Calculated properties

Crystal, Symmetry, System, experimental value, Theory, Remark, Result
ScCu3Se3, R-3, at 5 GPa, -, HSEsol, -, theoretical bandgap energy 1.6 eV
Ge2Sn3SiN8, Pm, (100)-plane biaxial strain: +1.5%, -, DFT-r2SCAN, -, electron effective mass 0.20 mₑ
PbCdSTe, R3m, -, -, DFT-PBE, -, theoretical bandgap energy 0.3 eV
Pd3Au3Sb2, R-3m, -, -, DFT-PBE, -, atomic volume 19 Å^3/atom
3R-MoS2, R3m, (0001)-plane biaxial strain: -0.75%, -, GFN1-xTB (tight binding), doubtful: it relaxed to a cell whose proportions differ from the given one's by over 8%, lowest zone-center optical phonon frequency (negative if imaginary) 242.7 cm⁻¹
LaPd2In, P63/mmc, pressure: 2 GPa, "LaPd2In (P63/mmc) at ambient pressure: a = 4.649, c = 9.362 Å (powder X-ray diffraction)", DFT-r2SCAN, -, lattice parameter a 4.641 Å; cell parameter along the c axis 9.289 Å; crystallographic density D_x 8.943 g/cm^3; nearest-neighbor distance averaged over all atoms 2.847 Å; minimum first-shell distance around Pd 2.778 Å; longest Pd bond length in the first coordination shell 3.178 Å
Ni3Cu3Sn2, R3m, -, -, r2SCAN+rVV10, -, mean density of states in a window of roughly ±0.2 eV centred on E_F 0.434 states/eV per atom
WTiO4, Cmmm, (010)-plane biaxial strain: +2%, -, DFT-r2SCAN, doubtful: it includes the strain energy of another functional's geometry, elastic strain energy 27.64 meV per atom
SnSi5, P2/m, -, -, GFN1-xTB (tight binding), -, Voigt–Reuss–Hill shear modulus 37.96 GPa; isotropic Young's modulus in the Voigt–Reuss–Hill (VRH) scheme 98.10 GPa; ν_H 0.292; Vickers hardness H_V from an empirical formula 5.731 GPa; polycrystalline longitudinal elastic wave velocity v_l 6.487 km s⁻¹; transverse acoustic velocity v_T in polycrystalline form 3.514 km s⁻¹
YScAlN3, P3m1, -, -, DFT-r2SCAN, -, theoretical bandgap energy 0.7 eV
MgCdZn2O4, I4/mmm, -, -, PBE+D3, -, atomic volume 11 Å^3/atom
BaSrAl8, Cmmm, -, -, DFT-PBE, -, theoretical bandgap energy 0.0 eV
Fe2Pt3, R-3m, alternating spin-up and spin-down (11-20) planes, -, r2SCAN+rVV10, -, magnetization M 0.0 μB/atom
BaSrNb2O6, P4/mmm, -, -, SevenNet-0 (machine-learned potential), -, ΔH_f -2.8 eV atom⁻¹
CsLaSb2O7, P4/mmm, -, -, DFT-PBE, -, atomic volume 16 Å^3/atom
HgZnSeTe, R3m, -, -, DFT-PBEsol, -, atomic volume 23 Å^3/atom
rock salt ScAs, -, -, -, DFT-PBE, -, mean density of states in a window of roughly ±0.2 eV centred on E_F 0.135 states/eV per atom; Voigt–Reuss–Hill shear modulus 52.66 GPa; isotropic Young's modulus in the Voigt–Reuss–Hill (VRH) scheme 131.2 GPa; elastic modulus C11 192.4 GPa; elastic modulus C12 33.06 GPa; elastic modulus C44 39.67 GPa
GaVO4, Cmmm, -, -, HSEsol, -, theoretical bandgap energy 1.7 eV
LiLu2Pt, Fm-3m, +1.6% uniaxial strain along [001], -, rSCAN, -, mean density of states in a window of roughly ±0.2 eV centred on E_F 0.687 states/eV per atom; average band velocity magnitude at E_F 3.297 10⁵ m/s
PrAu2Al2, P4/nmm, (110)-plane biaxial strain: -0.75%, -, SevenNet-l3i5 (machine-learned potential), -, elastic strain energy 0.663 meV per atom; average in-plane stress (tensile positive) -0.676 GPa
PbCuTe2, P4/mmm, -, -, DFT (LDA), doubtful, average band velocity magnitude at E_F 5.361 10⁵ m/s
ScCdInO4, R3m, -, -, DFT (LDA), -, theoretical bandgap energy 1.2 eV
ZrS2, -, sheet, -, rSCAN, -, EA 5.3 eV
ScZnInO4, R3m, "ε_[11-20] = -1.6%, uniaxial", -, r2SCAN+rVV10, -, atomic volume 12 Å^3/atom